Within G₀W₀@r²SCAN, sinoite (Si₂ON₂) (start: r²SCAN) is found to have a lowest direct Eg^QP (G0W0 from r2SCAN) of 7.63 eV and a G₀W₀/r²SCAN gap difference Eg(direct) − Eg(fundamental) of 0.00 eV.
Ga₂GeSe (#122) (start: r²SCAN) was studied in G₀W₀@r²SCAN, where its lowest direct Eg^QP (G0W0 from r2SCAN) equals 1.24 eV and its G₀W₀/r²SCAN gap difference Eg(direct) − Eg(fundamental) equals 0.00 eV.
orthorhombic Ca₂Si (#62) (start: r²SCAN) was studied in G₀W₀@r²SCAN, where its lowest direct Eg^QP (G0W0 from r2SCAN) equals 0.86 eV and its G₀W₀/r²SCAN gap difference Eg(direct) − Eg(fundamental) equals 0.00 eV. Experiment gives it a band gap of 0.9 eV (298 K).
2H-WSe₂ (start: r²SCAN) was studied in G₀W₀@r²SCAN, where its lowest direct Eg^QP (G0W0 from r2SCAN) equals 1.93 eV and its G₀W₀/r²SCAN gap difference Eg(direct) − Eg(fundamental) equals 0.46 eV. Measurements on WSe2 (P63/mmc) find a smallest direct gap of 1.69 eV (0 K, reflectance of the A exciton).